Computed values

InB2N2P (P3m1) by r2SCAN+SOC → volume 11.1 Å³ per atom
trigonal Mg2N2Zn (#164) by MS2 → volume 11.2 Å³ per atom
Al3GaAs4 (P-43m) by PBE → volume 23.7 Å³ per atom
BaCd (Pm-3m) by LDA → volume 33.5 Å³ per atom
trigonal Mg2Sb2Sr (#164) by PBEsol → volume 29.7 Å³ per atom [measured: volume = 29.96 Å³/atom (diffraction)]
cubic CuMo3 (#221) by PET-OMat-S (machine-learned potential) → volume 14.8 Å³ per atom
tetragonal B2PSb (#115), at 4 GPa by PBEsol → volume 14.1 Å³ per atom
Au2S (Pn-3m) by r2SCAN → volume 24.5 Å³ per atom [measured: volume = 21.09 Å³/atom (diffraction)]
tetragonal Ag2GaInTe4 (#82) by PBEsol → volume 31.4 Å³ per atom
rhombohedral NiRu (#166) by PET-OMAD-S (machine-learned potential) → volume 12.0 Å³ per atom
hexagonal tungsten mononitride (#194) by vdW-DF → volume 10.8 Å³ per atom [measured: WN (P-6m2): volume = 10.23 Å³/atom (diffraction)]
tetragonal HfN2Zr (#123) by PBE → volume 11.9 Å³ per atom
rock-salt tantalum monocarbide by r2SCAN → volume 11.1 Å³ per atom [measured: volume = 11.04 Å³/atom (diffraction)]
tetragonal Al2GaP3 (#119) by PBEsol → volume 20.4 Å³ per atom
tetragonal NRuTa (#129) by LDA → volume 11.5 Å³ per atom
hcp elemental silver (#194) by revPBE → volume 18.2 Å³ per atom [measured: volume = 17.81 Å³/atom (diffraction)]
HfSiC2 (P3m1) by PBEsol → volume 13.0 Å³ per atom
zinc-blende ZnS (F-43m), at 6 GPa by r2SCAN+D3(BJ) → volume 18.0 Å³ per atom [measured: ZnS (F-43m) at ambient pressure: volume = 20.51 Å³/atom (diffraction)]
Li2O (Fm-3m), +1% biaxial strain in the (001) plane by PET-OMAD-S (machine-learned potential) → volume 8.2 Å³ per atom [measured: unstrained Li2O (Fm-3m): volume = 8.26 Å³/atom (diffraction)]
NaCl-type calcium sulphide by r2SCAN+rVV10 → volume 22.9 Å³ per atom [measured: volume = 23.03 Å³/atom (diffraction)]
AlB2-type scandium diboride (#191), +0.8% biaxial strain in the (10-10) plane by PBEsol → volume 10.0 Å³ per atom [measured: unstrained ScB2 (P6/mmm): volume = 10.08 Å³/atom (diffraction)]
gallium-I, -0.5% uniaxial strain along [100] by PBEsol → volume 19.1 Å³ per atom [measured: unstrained Ga (Cmce): volume = 19.59 Å³/atom (diffraction)]
rock-salt rubidium chloride by PBE → volume 37.6 Å³ per atom [measured: volume = 35.60 Å³/atom (diffraction)]
hexagonal beryllium (#194) by PET-OMAD-S (machine-learned potential) → volume 7.8 Å³ per atom [measured: volume = 8.11 Å³/atom (diffraction)]
bcc tungsten, -1% biaxial strain in the (111) plane by PBEsol → volume 15.5 Å³ per atom [measured: unstrained W (Im-3m): volume = 15.85 Å³/atom (298 K, diffraction)]
SnGeO4 (Cmmm) by MACE-MPA-0 (machine-learned potential) → volume 11.1 Å³ per atom
tetragonal Al2GaN3 (#119) by LDA → volume 10.7 Å³ per atom
AuCu2 (Fd-3m) by PET-OMAD-S (machine-learned potential) → volume 13.1 Å³ per atom
bct indium, -1.2% uniaxial strain along [100] by r2SCAN → volume 26.3 Å³ per atom [measured: unstrained In (I4/mmm): volume = 26.14 Å³/atom (diffraction)]
tetragonal BIn2P3 (#119) by PBE+D3 → volume 20.5 Å³ per atom
Cr3Si-type Nb3Sb by PBE → volume 18.5 Å³ per atom [measured: volume = 18.19 Å³/atom (diffraction)]
Rb2PtC2 (P-3m1) by PBEsol → volume 25.7 Å³ per atom [measured: volume = 26.08 Å³/atom (diffraction)]